Calculated properties

formula  space group  case  theory  remark  ionisation energy [eV]  experiment
CuCoS2  R-3m  (11-20) surface, 8.3 Å film  HISS  -  6.48  -
monoclinic SnFBr  P21/m  atomically thin sheet, 3 layers thick  r2SCAN+rVV10  doubtful: the cells may differ in a second way, such as a distortion that only some of them made, so their differences needn't come from the stated change  5.82  -
Ga3Al2NP4  -  (010)-oriented film, thickness t ≈ 8 Å (ordered-cell indices)  DFT (PBEsol)  -  5.58  -
orthorhombic W2SeTe3  Pmc21  atomically thin sheet, 3 layers thick  TASK  doubtful  3.84  -
monoclinic Ga2Al3As5(010) surface  Cm  d_slab = 4.0 Å  r2SCAN+D3(BJ)  -  5.72  -
tetragonal BaAgSeF(100) surface  P4/nmm  d_slab = 6.5 Å  hybrid DFT (HSE06)  -  4.01  -
ceria (CeO2)  Fm-3m  (311) surface, d_slab = 9.8 Å  r2SCAN+D4  -  5.47  CeO2 (Fm-3m): ionisation energy 7.7 eV (film, (111) face, photoelectron spectroscopy)
monoclinic InHBr(001) surface  C2/m  d_slab = 8.9 Å  hybrid DFT (HSE06)  -  5.71  -